First-principles data

Ga4TeSe2S (P3m1), P3m1 order with 12% unlike pairs by PET-OMAD-S+D3(BJ) (machine-learned potential) → E_f -0.47 eV per atom
pyrochlore Cd2Sb2O7, ε_[001] = +1%, uniaxial by PET-OMAD-S (machine-learned potential) → strain energy Es 0.717 meV atom⁻¹, uniaxial tensile stress (negative in compression) 1.912 GPa
Bi1 Cs3 (Fm-3m), cell parameters taken from Cs3Sb by DFT (r2SCAN) → theoretical bandgap energy 0.96 eV; vs expt.: unstrained Bi1 Cs3 (β, Fm-3m): band gap 0.55 eV
fluorite MgF2 (Fm-3m), ε_[110] = -2%, uniaxial by DFT-PBE → density 3.345 g/cm3, mean distance to the closest neighbouring atom 2.131 Å, shortest F nearest-neighbour distance 2.131 Å, largest F–ligand distance in the first coordination shell 2.185 Å, strain averaged over the two transverse directions 0.959 %; vs expt.: unstrained MgF2 (sellaite, P42/mnm): density 3.15 g/cm³ (298 K)
Cd1 Cs2 I6 Sn1 (P4/m), cell parameters taken from Cs2SnGeI6 by DFT-PBE → mean distance to the closest neighbouring atom 3.239 Å, mean distance between the cadmium site and the 6 closest atoms 3.048 Å
C2 N4 Nb1 Ta5 (Cm), ε_[001] = -1.5%, uniaxial by DFT-PBE → mean atomic volume 11.7 Å3/atom
VO2(R) by DFT-PBE → mean density of states in a window of roughly ±0.2 eV centred on EF 0.514 states/eV per atom, spin polarization around the Fermi energy 96.52 %, largest on-site spin moment 1.051 μB
C1 Nb2 (P-3m1) by DFT-PBEsol → mean atomic volume 13.8 Å3/atom
Ge-III, ε_[110] = -0.75%, uniaxial by MACE-MPA-0 (machine-learned potential) → mean atomic volume 21.9 Å3/atom; vs expt.: unstrained Ge (P43212): volume 20.45 Å³/atom (diffraction)
O6 Pb2 Ti1 Zr1 (Pmm2), biaxial ε∥ = +4.5%, (001) plane by DFT (LDA) (remark: doubtful: the cells may differ in a second way, such as a distortion that only some of them made, so their differences needn't come from the stated change) → directionally averaged hole effective mass (harmonic mean) 0.517 m_e
WMo3Si8 (C2/m), +0.8% biaxial strain in the (001) plane by SevenNet-l3i5 (machine-learned potential) → strain energy Es 1.625 meV atom⁻¹, mean biaxial stress (tension positive) 2.353 GPa
ordered WS1.5Se0.5, 2D form, in-plane uniaxial ε = +0.5%, ⊥ shortest lattice translation by DFT-PBEsol → length of lattice vector a 3.173 Å, unit-cell parameter b 5.523 Å, mean distance to the closest neighbouring atom 2.419 Å, vertical distance between the top and bottom atoms 3.285 Å, shortest S nearest-neighbour distance 2.396 Å, largest S–ligand distance in the first coordination shell 2.406 Å
LiAlTe2 (Amm2) by PBE+D3 (remark: doubtful) → mean density of states in a window of roughly ±0.2 eV centred on EF 0.334 states/eV per atom
Al3 As1 Sb2 (P3m1) by WC → theoretical bandgap energy 0.37 eV
Bi2 I2 P2 Sn1 (R3m), under 3 GPa by PBE+D3(BJ) → mean density of states in a window of roughly ±0.2 eV centred on EF 0.516 states/eV per atom
Fe1 Pt1 (P4/mmm), cell parameters taken from NiFe by DFT-PBE → total magnetic moment per atom 1.46 μB/atom; vs expt.: unstrained Fe0.5Pt0.5 (alloy, Fm-3m): saturation moment per atom 1.48 μB (4.2 K, magnetization)
paratellurite (TeO2) by HSE06@PBE → theoretical lowest direct band-gap energy E_dir 4.170 eV; vs expt.: smallest direct gap 3.79 eV (alpha-TeO2 (paratellurite), powder, diffuse reflectance spectroscopy)
C15 ZrV2 (Fd-3m), -1.2% biaxial strain in the (001) plane by DFT (r2SCAN) → density 6.484 g/cm3, mean distance to the closest neighbouring atom 2.714 Å, shortest Zr nearest-neighbour distance 3.016 Å, largest Zr–ligand distance in the first coordination shell 3.180 Å, out-of-plane strain normal to (001) 2.632 %; vs expt.: unstrained ZrV2 (Fd-3m): density 6.4 g/cm³
TiCoNi2Al4 (Pm) by PET-OMat-S (machine-learned potential) → shear modulus (VRH average) 34.96 GPa, Young's modulus (Voigt–Reuss–Hill average) 94.55 GPa, Hill-averaged Poisson ratio 0.352, polycrystalline P-wave velocity 5.619 km s⁻¹, polycrystalline transverse sound velocity 2.684 km s⁻¹, ΘD (elastic) 371.1 K
NiO (R-3m), +1.2% biaxial strain in the (11-20) plane by WC → largest on-site spin moment 1.300 μB; vs expt.: unstrained NiO (rhombohedral, R-3m): ordered moment 2 μB (for Ni, neutron diffraction)
O1 Sn1 (Pmn21), ε_[001] = +1%, uniaxial by HSE06+D3(BJ) → theoretical bandgap energy 2.00 eV; vs expt.: unstrained O1 Sn1 (P4/nmm): band gap 0.7 eV
Al2 In1 N6 Sc3 (C2/m) by DFT-PBEsol → E_f -1.31 eV per atom
Ni3 Ru2 Zn1 (P4/mmm), cell parameters taken from Fe2Ni3Zn by DFT-PBE → mean density of states in a window of roughly ±0.4 eV centred on EF 1.006 states/eV per atom
Eu2STe (P4/mmm) by PBEsol+U → total magnetic moment per atom 3.50 μB/atom
Nb1 Te2, 2D form by DFT (r2SCAN) → mean density of states in a window of roughly ±0.2 eV centred on EF 0.982 states/eV per atom, average in-plane Young's modulus of the sheet 63.51 N/m
beta-NaFeO2-type ZnGeN2, biaxial ε∥ = +3%, (001) plane by DFT-PBEsol (remark: doubtful) → mean biaxial stress (tension positive) 10.60 GPa
CdAuP3 (C2/m), -1% biaxial strain in the (010) plane by WC → density of states at the Fermi level 0.222 states/eV per atom, strain energy Es 1.337 meV atom⁻¹, mean biaxial stress (tension positive) -1.113 GPa
B1 La1 Zn2 (P6222) by DFT-PBE → mean density of states in a window of roughly ±0.4 eV centred on EF 0.552 states/eV per atom
4H-SiC, relaxed from P63mc by GFN1-xTB (tight binding) → theoretical lowest direct band-gap energy E_dir 3.118 eV; vs expt.: SiC (cubic, F-43m): smallest direct gap 6.0 eV (300 K)
ordered Sc0.6Al0.4N (C2/m) by DFT-PBE → directionally averaged hole effective mass (harmonic mean) 0.420 m_e
Cd1 Hg1 S1 Te1 (R3m), biaxial ε∥ = +0.75%, (10-10) plane by DFT-PBEsol → mean atomic volume 29.6 Å3/atom
Co1 Hf2 Ni3 Si4 (C222) by MACE-MPA-0 (machine-learned potential) → softest optical mode frequency at q = 0 (negative if unstable) 75.15 cm-1